DFT results

1. Janus SnSSe: PBE+D3 calculated band gap Eg 0.68 eV [experiment: SnSSe (alloy, P-3m1): band gap = 1.59 eV (nanostructure, diffuse reflectance)]
2. monoclinic potassium tetrafluorocuprate(II) (P2_1/c, monoclinic): r²SCAN+D3(BJ) total magnetic moment per atom 0.14 μ_B/atom
3. monoclinic YScInN3 (C2/m, monoclinic): MS2 (remark: doubtful) harmonic average of the effective mass of holes over crystal directions 0.512 mₑ
4. antimony tritelluride, 2D slab: GGA-PBE wavenumber of the lowest-lying optical phonon at the Brillouin zone centre (negative if imaginary) 44.55 cm⁻¹
5. hexagonal TaSTe (P-6m2, hexagonal): GGA-PBE density of electronic states g(E) within roughly 0.2 eV on either side of the Fermi level 1.097 states/eV per atom
6. orthorhombic CrVSe4 (Cmmm, orthorhombic), at 5 GPa: PET-OMat-S (machine-learned potential) mean atomic volume 19.6 Å³/atom
7. monoclinic LaScBr4Cl2 (Pm, monoclinic), +0.75% uniaxial strain along [001]: LDA electron effective mass m* 1.76 mₑ
8. alpha-PbO2-type germanium oxide: PET-MAD-S 1.6 (machine-learned potential) mean atomic volume 9.1 Å³/atom [experiment: GeO2 (P42/mnm): volume = 9.21 Å³/atom (diffraction)]